DFT results

DFT (PBEsol) gives Zn<sub>4</sub>Te<sub>3</sub>Se [P-43m] a C44 of 33.27 GPa, a Poisson's ratio (Voigt–Reuss–Hill average) of 0.299, a v<sub>L</sub> (polycrystal) of 3.899 km/s, a speed of sound (shear waves, polycrystal) of 2.086 km/s and a Debye temperature from elastic constants of 232.6 K.
r2SCAN+D3(BJ) predicts that ZrSnS<sub>2</sub>Se<sub>2</sub> [Cm] (ε<sub>biax</sub> = -1.2% in the (100) plane) has a maximum first-shell Se–neighbour separation r<sub>max</sub> of 2.751 Å and a relative change in the (100) interplanar spacing of 0.845 %.
Stillinger-Weber (force field) predicts that zinc-blende HgSe [F-43m] (ε<sub>biax</sub> = -0.75% in the (001) plane) has an atomic volume of 28.0 A^3/atom. In experiments on unstrained HgSe (F-43m), the volume is 28.15 Å³/atom (diffraction).
DFT (PBEsol) predicts that CrN [I4/mmm] (ε<sub>biax</sub> = +0.5% in the (001) plane) has a unit-cell edge length a of 2.899 Å, a lattice constant c of 4.054 Å, a density ρ of 6.436 g/cc, an average nearest-neighbor distance of 2.027 Å, a min. Cr–1NN distance of 2.027 Å and a maximum first-shell Cr–neighbour separation r<sub>max</sub> of 2.050 Å. Experimentally, unstrained CrN (fcc, Fm-3m) has a density of 6.14 g/cm³.
PET-OMat-S (machine-learned potential) predicts that Ba<sub>2</sub>ZrVO<sub>6</sub> [P4/mmm] (remark: without LO-TO splitting) has a highest optical phonon frequency at Γ of 721 cm⁻¹.
r2SCAN meta-GGA predicts that SrCaZr<sub>2</sub>O<sub>6</sub> [Cmmm] has a conduction-band effective mass of 0.55 m₀.
rVV10 predicts that β-quartz GeO<sub>2</sub> [P6<sub>2</sub>22] has a calculated band gap of 2.66 eV. In experiments on GeO2 (rutile, P42/mnm), the optical gap is 5.35 eV (direct-allowed transition).
PBE+D3(BJ) gives beta-BiI [C2/m] ([100] axis strained uniaxially by +1%) a unit-cell edge length a of 14.61 Å, a b lattice parameter of 4.362 Å, a lattice constant c of 10.56 Å, a density ρ of 7.013 g/cc, an average nearest-neighbor distance of 3.088 Å and a min. Bi–1NN distance of 3.037 Å. Experimentally, BiI (C2/m) has a = 14.386, b = 4.43, c = 10.493 Å (on the paper's own axes).
DFT (PBE) gives Fe<sub>2</sub>AlB<sub>2</sub> MAB phase (ε<sub>biax</sub> = -0.8% in the (001) plane) a calculated band gap of 0.00 eV. In experiments on unstrained Fe2AlB2 (Cmmm), the band gap is 0 eV (metallic, no gap).
r2SCAN meta-GGA gives TaNbC<sub>2</sub> [P-6m2] a mean density of states in a window of roughly ±0.2 eV centred on E<sub>F</sub> of 0.408 states/eV per atom and an average Fermi velocity of 6.500 10⁵ m/s.
CHGNet 0.3.0 (machine-learned potential) predicts that a 2D sheet of NbMoTe<sub>4</sub> (biaxial strain ε<sub>∥</sub> = +1%) has an E(ε) − E(0) of 1.773 meV per atom and a mean in-plane stress (σ<sub>xx</sub> + σ<sub>yy</sub>)/2 (negative in compression) of 0.730 N/m.
DFT (PBE) gives TaNbCN [Pmm2] ([010] axis strained uniaxially by +3%) an atomic volume of 11.4 A^3/atom.
DFT (PBEsol) gives monoclinic GaAlO3 [C2/m] (-3% biaxial strain in the (001) plane) a conduction-band effective mass of 0.32 m₀.
DFT-LDA predicts that InGa<sub>3</sub>Te<sub>4</sub> [P3m1] has an atomic volume of 30.5 A^3/atom.
DFT (PBE) gives hexagonal CdTe (remark: without LO-TO splitting) a highest optical phonon frequency at Γ of 135 cm⁻¹. Experiment gives CdTe (F-43m) a highest zone-centre phonon of 141 cm⁻¹ (Raman scattering).
PET-OMAD-S (machine-learned potential) predicts that wurtzite CdSe [P63mc] (+1.6% biaxial strain in the (11-20) plane, other dimensions held) (remark: without LO-TO splitting) has a highest optical phonon frequency at Γ of 172 cm⁻¹.
r2SCAN meta-GGA predicts that ZnCd<sub>5</sub>Te<sub>6</sub> [P31m] (ε<sub>biax</sub> = +1% in the (0001) plane) has a unit-cell edge length a of 8.004 Å, a lattice constant c of 7.460 Å, a density ρ of 5.589 g/cc, an average nearest-neighbor distance of 2.771 Å, a min. Te–1NN distance of 2.667 Å and a maximum first-shell Te–neighbour separation r<sub>max</sub> of 2.872 Å.
DFT (PBE) gives Tc<sub>2</sub>N [P6<sub>3</sub>/mmc] a density ρ of 10.31 g/cc, an average nearest-neighbor distance of 2.141 Å, a unit-cell edge length a of 2.832 Å, a lattice constant c of 9.725 Å and a mean distance d<sub>avg</sub> of the 3 nearest atoms from the Tc site of 2.141 Å.
GFN1-xTB (tight binding) gives SnGe<sub>2</sub>Si<sub>2</sub> [Cm] (ε<sub>biax</sub> = -3% in the (100) plane) an E(ε) − E(0) of 17.51 meV per atom and a direction-averaged in-plane stress σ<sub>ip</sub> (positive for tension) of -3.316 GPa.
PET-OMat-S (machine-learned potential) gives Ge<sub>5</sub>Se<sub>4</sub>Te [C2/m] (at 1 GPa) an atomic volume of 23.2 A^3/atom.
DFT (PBE) gives erniggliite (Tl<sub>2</sub>As<sub>2</sub>SnS<sub>6</sub>) an atomic volume of 27.0 A^3/atom. Experimentally, Tl2As2SnS6 (P-3) has a volume of 25.17 Å³/atom (diffraction).
GFN1-xTB (tight binding) predicts that Sn<sub>3</sub>Si [P-4m2] ([110] axis strained uniaxially by +1.6%) has an atomic volume of 30.7 A^3/atom.
r2SCAN+D3(BJ) predicts that HfPtSe4 [C2/m] has a formation energy of -0.91 eV atom⁻¹.
DFT (PBE) gives CaSc<sub>2</sub>HfO<sub>6</sub> [R32] an atomic volume of 12.6 A^3/atom.